Simulation summary

magnesium oxide [I4/m, tetragonal]; BEEF-vdW; average volume per atom: 15 Å³ per atom [experiment: MgO (Fm-3m): volume 9.34 Å³/atom (diffraction)]
C6H18Cr2N12 [R-3, rhombohedral], pressure: 1 GPa; r2SCAN+rVV10; frequency of the lowest Γ-point optical mode (negative values denote imaginary frequencies): 67.60 cm⁻¹
NbW3Se8 [Pmm2]; r2SCAN+D3(BJ); DOS near E_F (about ±0.4 eV): 0.263 states/eV per atom
FeNiPt2 [P-1, triclinic]; HSE06; net magnetic moment μ: 1.3 μB per atom
HfTi3Ge4 [Pmmm]; PBEsol; average volume per atom: 16 Å³ per atom
Mo6Co7 [R-3m], at 3 GPa; PBEsol; DOS near E_F (about ±0.4 eV): 1.167 states/eV per atom; spin polarisation in the vicinity of the Fermi level: -4.94 %; largest single-site spin moment (m_max): 0.943 Bohr magnetons
Fe5RhPt2 [I4/mmm, tetragonal], (001) in-plane biaxial strain of +2%; PBEsol; average volume per atom: 13 Å³ per atom
TiRh7 [Fm-3m, cubic], ε_biax = +2% in the (110) plane, all other strains zero; r2SCAN+SOC (remark: doubtful: the k-mesh, or the interpolation on it, may be too coarse); DOS near E_F (about ±0.2 eV): 0.918 states/eV per atom